At the MACE-MPA-0 (machine-learned potential) level, a C atom occupying a N lattice site (C_N) (next to 4 Hf and 2 Zr) in orthorhombic HfZrN2 (hafnium zirconium nitride) in Pmma, no. 51 (1 in 16) shows a substitution energy of 1.44 eV.
At the SevenNet-l3i5 (machine-learned potential) level, the (010) surface of WIrO4 in Cmmm (6.7 Å film) shows a surface energy σ of 0.87 J m⁻².
At the PBEsol level, cubic Cd4Se3S in P-43m, no. 215 shows a density of 5.456 g/cm3, a mean nearest-neighbor separation of 2.577 angstrom, a unit-cell edge length a of 6.025 angstrom, an average nearest-neighbor distance around S (CN = 4) of 2.545 angstrom and an average nearest-neighbor distance around Se (CN = 4) of 2.631 angstrom.
According to PBE, a neutral W-on-Mo antisite (site 3 of 3) in W3Mo5N8 in Cm (32-atom cell, from the pure elements) has a ΔEf of 0.45 eV.
At the PBEsol level, the (11-20) surface of trigonal Co2NiSi6 (cobalt nickel silicide) in P-3m1, no. 164 (7.5 Å film) shows a vacuum work function of 5.06 eV.
According to SCAN, the zinc-blende BP (110) surface (9.6 Å film) has an ionization potential of 5.85 eV.
According to HSE06, hexagonal Mo3TlTe3 (molybdenum thallium telluride) in P6_3/m, no. 176 has a calculated E_gap of 0.00 eV.
According to SCAN, neutral Ag on the Sn site (Ag_Sn) in orthorhombic Ag6ZnSn intermetallic in Pmm2, no. 25 (32-atom cell, from the pure elements) (remark: doubtful: it includes the strain energy of another functional's geometry) has a ΔEf of -0.19 eV.
According to AM05, monoclinic Sr2Hf2Pb2As (strontium hafnium lead arsenide) in Cc, no. 9 has a formation enthalpy of -0.45 eV per atom.
According to PW91, a Mn atom occupying an In lattice site (Mn_In) in rhombohedral InCu3O2 (indium copper oxide) in R-3m, no. 166 (1 in 4) has a net spin magnetic moment per cell of 4.111 μB and a largest on-site spin moment of 4.025 μB.
According to PET-OMat-S (machine-learned potential), neutral H at an interstitial site (H_i) in monoclinic HfTa4C5 (hafnium tantalum carbide) in C2/m, no. 12 (30-atom cell, from the pure elements) has a ΔEf of 1.78 eV.
At the PET-MAD-S 1.6 (machine-learned potential) level, fcc In shows an average volume per atom of 26.0 Å³ per atom. In the lab, In (I4/mmm) shows a volume of 25.49 Å³/atom (diffraction).
At the PBEsol level, the (100) surface of tetragonal Co3Cu intermetallic in I4/mmm, no. 139 (3.5 Å film) shows a mean nearest-neighbor separation of 2.345 angstrom, a film thickness (nucleus to nucleus) of 2.277 angstrom and a shortest nearest-neighbor distance of 2.320 angstrom.
At the PBEsol level, the (11-20) surface of Ga3PAsSb in P3m1 (4.1 Å film) shows a mean nearest-neighbor separation of 2.383 angstrom, a film thickness (nucleus to nucleus) of 3.012 angstrom and a shortest nearest-neighbor distance of 2.290 angstrom.
According to PBEsol, a neutral Sn monovacancy (V_Sn) (site 1 of 2) in hexagonal SnC (tin carbide) in P6_3mc, no. 186 (under +0.8% of biaxial strain in the (0001) plane, 32-atom cell) (remark: doubtful) has a net spin magnetic moment per cell of 0.111 μB and a largest on-site spin moment of 0.403 μB.
At the r²SCAN level, the (010) surface of YScInN3 in Imm2 (7.0 Å film) shows a mean nearest-neighbor separation of 2.293 angstrom, a film thickness (nucleus to nucleus) of 4.708 angstrom and a shortest nearest-neighbor distance of 2.239 angstrom.